Task: estimate the HSE06 result for a neutral Ba_La center in AgLaBaS3 [C2/m] (36-atom simulation cell) (remark: doubtful: the k-mesh, or the interpolation on it, may be too coarse).
Answer: computed largest spacing between adjacent energy levels near the Fermi level 1.827 eV

Task: estimate the PBE0 result for Zn3Mg5O8 [P2/m].
Answer: computed largest spacing between adjacent energy levels near the Fermi level 5.460 eV and computed E_gap (HOMO-LUMO) 5.460 eV

Task: estimate the PBEsol+D3 result for Se substituting for Cl in N5S5Cl [C2/c] (1 in 4) (remark: doubtful: it includes the strain energy of another functional's geometry).
Answer: substitution energy 2.48 eV

Q: What does r²SCAN+SOC give for the (10-10) face of InPd2La3Mg3 [P-62m] (thickness t = 19.6 Å)?
A: The electron work function is 2.78 eV.

Q: What does SOGGA11-X give for Si substituting for Te in BeTe [F-43m] (1 in 27) (remark: doubtful)?
A: The total spin moment m_s of the cell is 2 μ_B.

Q: What does r2SCAN give for the (010) face of Cu13Pt2 [P-1] (thickness t = 10.7 Å)?
A: The mean distance to the closest neighbouring atom is 2.479 Å, the film thickness (nucleus to nucleus) is 10.07 Å and the minimum nearest-neighbour distance is 2.407 Å.

Task: estimate the HSE06 result for a neutral S_i center in BiSF [P63mc] (24-atom cell, chemical potentials of the pure elements) (remark: doubtful: it includes the strain energy of another functional's geometry).
Answer: E_f 1.03 eV

Task: estimate the PET-MAD-S 1.6 (machine-learned potential) result for a neutral Va_Al center in AlV2N [P63/mmc] (32-atom cell, chemical potentials of the pure elements).
Answer: E_f 2.91 eV

Q: What does PBEsol give for a Cd_Ti center in Cu3Ti3O [Fd-3m] (on 1 of 12 sublattice sites)?
A: The DOS near E_F (about ±0.4 eV) is 0.827 states/eV per atom.

Task: estimate the PBEsol result for Zn substituting for Al in β-Al2TiO5 [Cmcm] (1 in 12).
Answer: substitution energy 6.08 eV

Task: estimate the HSEsol result for the (110) face of CuPd3Pt2 [P4/mmm] (thickness t = 3.9 Å) (remark: doubtful).
Answer: DOS near E_F (about ±0.2 eV) 0.642 states/eV per atom

Task: estimate the r2SCAN result for the (010) surface of CuNbO3 [P-1] (18.0 Å film).
Answer: mean distance to the closest neighbouring atom 1.886 Å, film thickness (nucleus to nucleus) 17.37 Å and minimum nearest-neighbour distance 1.797 Å

Task: estimate the HISS result for rutile MoO2.
Answer: computed energy band gap 0.00 eV

Q: What does vdW-DF-cx give for a neutral v_Sb center in SnCu2SrSb2 [P-3m1] (24-atom simulation cell)?
A: The DOS near E_F (about ±0.4 eV) is 0.388 states/eV per atom.

Task: estimate the MACE-MPA-0 (machine-learned potential) result for GaAu2Ti [P4/mmm].
Answer: V/N 17.1 Å^3/atom

Q: What does PBEsol give for VIn15 [Immm] (close pair) (remark: doubtful: the reference from which the result counts may be unsound)?
A: The E(pair) − E(isolated defects) is -0.382 eV.

Q: What does GFN1-xTB (tight binding) give for Ge [I4/mmm]?
A: The V/N is 25.5 Å^3/atom.
Experiment gives Ge (Fd-3m) a volume of 22.63 Å³/atom (298 K, diffraction).

Q: What does r2SCAN give for a Mn_Ir center in ZnCoIrZr [F-43m] (on 1 of 8 sublattice sites) (remark: doubtful: the cells may be in different spin or electronic states, so their differences needn't come from the stated change)?
A: The lattice parameter a is 6.204 Å, the ⟨d⟩ from the doped site to its 8 NNs is 2.701 Å and the relative change in mean atomic volume is 1.524 %.

Q: What does PBEsol give for the (110) face of CoMnTiGe [F-43m] (thickness t = 6.1 Å)?
A: The maximum spin magnetic moment on a single atom is 2.634 μ_B.

Q: What does PBEsol give for the (100) face of MgK2H3F [Immm] (thickness t = 9.9 Å)?
A: The E_surf is 0.38 J m⁻².

Task: estimate the RS-DDH result for Ta substituting for Ba in Ruddlesden-Popper Ba2ZrO4 [I4/mmm] (1 in 10).
Answer: computed largest spacing between adjacent energy levels near the Fermi level 4.222 eV, computed E_gap (HOMO-LUMO) 0.536 eV, total spin moment m_s of the cell 3 μ_B and maximum spin magnetic moment on a single atom 0.093 μ_B

Q: What does optB88-vdW give for a (110)-oriented film of Al5Cu2Ni2Ru (~8 Å thick, indexed on the ordered crystal's axes, outermost Al replaced by In)?
A: The electron work function is 4.38 eV.

Q: What does TASK give for CdSiPAs [Cc]?
A: The computed largest spacing between adjacent energy levels near the Fermi level is 1.987 eV and the computed E_gap (HOMO-LUMO) is 1.987 eV.

Q: What does r2SCAN give for a Si_Ge center in AgNiCaGe [P4/nmm] (on 1 of 8 sublattice sites)?
A: The substitution energy is -0.14 eV.